When copper indium tungsten oxide (CuInW₂O₈) in #15 is calculated with PBEsol, the V/N is 11.5 Å³ per atom. In the lab, it shows a volume of 11.68 Å³/atom (diffraction). When ordered Ga₀.₅In₀.₅As₀.₅Sb₀.₅ in #156 is calculated with MACE-MPA-0 (machine-learned potential), the V/N is 29.8 Å³ per atom. When ordered Mg₀.₂₅Cd₀.₇₅O in #221 is calculated with PBE+D3(BJ), the V/N is 12.6 Å³ per atom. When half-Heusler BiPtDy is calculated with SevenNet-l3i5 (machine-learned potential), the V/N is 25.5 Å³ per atom.